Compound; Symmetry; System; Functional; Result; experiment
ScSeCl; Pmmn; -; DFT-LDA; maximum zone-centre phonon frequency ω_max of the modelled cell 327.7 cm^-1; -
AlGa3Se2S2; Pm; -; HSE06+D3; "maximum zone-centre phonon frequency ω_max of the modelled cell 431.4 cm^-1; alloy formation enthalpy from the P2/m parent compounds Ga2SeS and Al2SeS -9.317 meV atom⁻¹"; -
ZnGa2SiAsP3; Cm; -; DFT (PBEsol); "maximum zone-centre phonon frequency ω_max of the modelled cell 464.7 cm^-1; alloy formation enthalpy from the I-42m parent compounds ZnGa2SiAs4 and ZnGa2SiP4 3.889 meV atom⁻¹"; -
SrNiAgSi2; F222; -; MACE-MPA-0 (machine-learned potential); maximum zone-centre phonon frequency ω_max of the modelled cell 337.8 cm^-1; -
Fe3GaSi2; P6/mmm; +1.6% biaxial strain in the (0001) plane, other dimensions held; PET-OMat-S (machine-learned potential); "maximum zone-centre phonon frequency ω_max of the modelled cell 428.5 cm^-1; E_strain 9.535 meV atom⁻¹; average of the two in-plane principal stresses (tension taken as positive) 6.604 GPa"; -
PbHgSeTe; Cm; -; SevenNet-l3i5 (machine-learned potential); maximum zone-centre phonon frequency ω_max of the modelled cell 184.0 cm^-1; -
InGaTeS5; P1; -; r2SCAN meta-GGA; maximum zone-centre phonon frequency ω_max of the modelled cell 387.0 cm^-1; -
FeO; Cmc21; on the lattice of MnO; r2SCAN meta-GGA; "maximum zone-centre phonon frequency ω_max of the modelled cell 448.8 cm^-1; max. atomic spin moment m_s 3.375 Bohr magnetons"; FeO (Fm-3m): ordered moment = 4.03 μB (for Fe, for the composition Fe₀.₉₉O, at 8 K, by neutron diffraction, on a powder)